Simulation summary

| crystal | symmetry | case | observed | method | remark | result |
|---|---|---|---|---|---|---|
| rhombohedral RbZn2BO3Cl2 | R32 | substitutional Cd impurity at the Zn site, 12.5% Cd | undoped RbZn2BO3Cl2 (R32): optical gap = 6.25 eV (UV absorption edge) | r2SCAN | - | theoretical largest spacing between adjacent energy levels near the Fermi level 4.101 eV; theoretical occupied-unoccupied gap 4.101 eV |
| rhombohedral Li2TiTeO6 | R3 | substitutional Na impurity at the Li site (3-fold site), 1 in 8 | undoped Li2TiTeO6 (Pnn2): band gap = 3.67 eV | AK13 | - | theoretical largest spacing between adjacent energy levels near the Fermi level 2.721 eV; theoretical occupied-unoccupied gap 2.721 eV |
| MgTl2MnF6 | Fm-3m | - | - | HSE06 | - | theoretical largest spacing between adjacent energy levels near the Fermi level 4.923 eV; theoretical occupied-unoccupied gap 4.923 eV; highest spin moment of any atom 4.500 μB |
| Ba2RuInO6 | Fm-3m | Hg substituting for In, 1 in 4 | - | r2SCAN | not the ground state | theoretical largest spacing between adjacent energy levels near the Fermi level 0.901 eV; theoretical occupied-unoccupied gap 0.000 eV |